Calculated properties

compound	space group	system	method	remark	result	experimental value
Hf3S5Se	Cm	-	PBE+D3(BJ)	-	mean interlayer d-spacing 5.842 Å	-
rhombohedral CdSiP2	R3m	(11-20) facet, d_slab = 3.9 Å	revPBE	-	computed band-gap energy 1.39 eV	bulk CdSiP2 (I-42d): band gap = 2.2 eV
2H-SnS2	-	Sb-on-Sn substitution (SbSn), doped at 1 in 18, biaxially strained by -1.6% in the (0001) plane	MACE-MPA-0+D3(BJ) (machine-learned potential)	-	substitution energy E_sub 0.95 eV	-
orthorhombic Hf2SnGeO8	Immm	-	PBE	-	static relative permittivity 20.4	-
TaSnS2Se2	Pm	sheet, 2 layers	rev-vdW-DF2	doubtful	workfunction 5.50 eV	-
AuCuSn2	R3	neutral Cu vacancy (site 2 of 3), 24-atom cell	PBE	-	average DOS within approximately ±0.4 eV of the Fermi level 0.385 states/eV per atom	-
SiGe3O8	P3m1	-	PBEsol	doubtful: it includes the strain energy of another functional's geometry	formation energy referenced to the P63/mmc phases of SiO2 and GeO2 9.179 meV atom⁻¹	-
SiSn	P63mc	(11-20) surface, 4.2 Å film, hydrogen-capped	PBEsol	-	CBM depth below vacuum 2.78 eV	-
romarchite (SnO)	-	isolated sheet, 1L	SevenNet-0 (machine-learned potential)	doubtful: it includes the strain energy of another functional's geometry	E_form -1.31 eV atom⁻¹	-
rock-salt PbSe	Fm-3m	(110) surface, 11.0 Å film	PBE	-	γ_surf 0.42 J/m^2	-
monoclinic Mg3Cd4	C2/m	-	PET-OMat-S (machine-learned potential)	-	atomic volume 22.1 Å³ per atom	-
tetragonal SiS2	I-42d	-	HSE06@PBE	-	computed band-gap energy 3.97 eV	-
trigonal TaWMo2N4	P3m1	neutral missing N atom (VN) (next to 1 Mo and 3 W), 32-atom supercell, elemental reference states	PBEsol	-	defect formation energy 1.25 eV	-
baddeleyite-type NbNO	P21/c	-	HSE06@PBE	-	computed band-gap energy 3.05 eV	NbNO (P21/c): band gap = 2.1 eV (film)
rhombohedral GeSb2SeTe3	R3m	isolated sheet, 2-layer slab	PET-OMat-S (machine-learned potential)	doubtful: it includes the strain energy of another functional's geometry	energy of cleavage 0.09 J/m^2	-
orthorhombic WRu	Amm2	-	PBEsol	-	atomic volume 14.6 Å³ per atom	-
Ca3SnH2	Cmcm	(110) surface, 20.7 Å film	PBEsol	-	CBM depth below vacuum 2.74 eV	-
Mg2LaTe3F	P-6m2	neutral F vacancy, under +1.6% of biaxial strain in the (0001) plane (on the ordered crystal's own axes), 28-atom cell, from the pure elements	PBEsol	doubtful	defect formation energy 5.47 eV	-
monoclinic HfZrN2	Pm	-	r²SCAN	-	average DOS within approximately ±0.4 eV of the Fermi level 0.301 states/eV per atom	-
NiAs-type CrSb	P63/mmc	(10-10) facet, d_slab = 7.0 Å	PBE	-	average DOS within approximately ±0.2 eV of the Fermi level 0.428 states/eV per atom; spin polarization P close to the Fermi level 66.44 %; largest single-site spin moment (m_max) 3.039 μB	-
hexagonal TaSiC2	P63mc	Sb-on-Ta substitution (SbTa), x_Sb = 25%	r²SCAN	-	average DOS within approximately ±0.4 eV of the Fermi level 0.232 states/eV per atom	-
Mo2WC3	R32	-	PET-MAD-S 1.6 (machine-learned potential)	-	Voigt–Reuss–Hill shear modulus 177.2 GPa; aggregate Young's modulus Y (VRH) 440.3 GPa; highest zone-center phonon frequency of the computed cell 558.8 cm⁻¹; formation energy referenced to the P-6m2 phases of WC and MoC 10.35 meV atom⁻¹; Poisson's ratio from the Hill-averaged bulk and shear moduli 0.242; longitudinal wave velocity of the polycrystalline aggregate 6.909 km s⁻¹	-
rhombohedral AuCrS2	R-3m	(11-20) facet, d_slab = 7.1 Å	r²SCAN	-	CBM depth below vacuum 4.98 eV	-
tetragonal SrAuSi3	I4mm	(100) facet, d_slab = 6.6 Å	BLYP	doubtful: it includes the strain energy of another functional's geometry	γ_surf 0.32 J/m^2	-
Ga3P2As	P3m1	(11-20) surface, 5.8 Å film	PBEsol	-	E_vac − E_VBM 5.26 eV	-
trigonal TaNbC	P3m1	-	PBEsol	-	elastic constant C33 483.8 GPa; elastic constant C44 107.4 GPa	-
Sr2ScVO6	I4/m	-	LAK	doubtful	me* 1.08 m0	-
trigonal FeCo2	P-3m1	-	PBEsol	-	magnetic moment 1.88 μ_B/atom	-
MnP-type IrSi	-	(001) facet, d_slab = 12.5 Å	PBEsol	-	workfunction 4.85 eV	IrSi (Pnma): work function = 5.08 eV (photoemission in UHV)
tetragonal Ti3MoRuCo	P4mm	Ta-on-Ti substitution (TaTi) (next to 4 Mo and 4 Ru), +0.5% equibiaxial strain parallel to (001), Ta doping level 8.33%	PBE	-	average DOS within approximately ±0.4 eV of the Fermi level 0.769 states/eV per atom; spin polarization P close to the Fermi level 1.72 %; M_tot per cell 1.337 μB; largest single-site spin moment (m_max) 0.574 μB	-
trigonal GaAl2P3	P3m1	(11-20) facet, d_slab = 5.8 Å	LDA	-	γ_surf 1.12 J/m^2	-
tetragonal TaNbRu2	P4/mmm	(110) facet, d_slab = 4.3 Å	LDA	-	average DOS within approximately ±0.2 eV of the Fermi level 0.984 states/eV per atom	-